First-principles data

Q: What does HSE06@PBE give for ordered Si0.5Ge0.5S2 (P21, #4)?
A: The computed E_g (direct) is 2.951 eV.

Q: What does GW (G₀W₀@PBE) give for HfSnS2Se2 (P3m1, #156) (+1% equibiaxial strain in (0001))?
A: The computed E_g (direct) is 1.472 eV.

Task: estimate the PBE0 result for In5AlP2As4 (Pm).
Answer: computed E_g (direct) 1.481 eV

Task: estimate the PW91 result for titanium carbide (P63mc, #186) (in the SnC lattice).
Answer: computed E_g (direct) 1.147 eV

Q: What does HSE06+D3(BJ) give for LaYAl2O6 (I-42m, #121) (at a pressure of 1.5 GPa)?
A: The computed E_g (direct) is 5.160 eV.

Q: What does GW (G₀W₀@PBEsol) give for wurtzite aluminum antimonide (P63mc, #186)?
A: The computed E_g (direct) is 1.512 eV.
In experiments on AlSb (zincblende, F-43m), the smallest direct gap is 2.22 eV (298 K, electroreflectance).

Task: estimate the PBE0@PBE result for SbTaO4 (Pmn21, #31).
Answer: computed E_g (direct) 4.015 eV
In the lab, SbTaO4 (Pna21) shows a band gap of 3.7 eV (powder, diffuse reflectance).

Task: estimate the HSE06@PBE result for germanium tetrabromide (P-43m, #215) (ε_biax = +4.5% in the (001) plane, all other strains zero).
Answer: computed E_g (direct) 3.786 eV

Task: estimate the PBE0@PBE result for a sheet of ZrAsBr (+1.2% uniaxial strain in its plane, at right angles to a shortest lattice vector).
Answer: computed E_g (direct) 3.138 eV

Task: estimate the LDA+U result for SiC2O6 (C222).
Answer: computed E_g (direct) 6.370 eV

Q: What does DFT-LDA give for K3Cl2I (P-6m2, #187)?
A: The computed E_g (direct) is 3.155 eV.

Task: estimate the HSE06@PBE result for Ga3AlAs4 (Pm) (-1% biaxial strain in the (001) plane).
Answer: computed E_g (direct) 1.493 eV
In experiments on Ga0.75Al0.25As (alloy, F-43m), the band gap is 1.81 eV (film, 300 K, direct, reflectivity).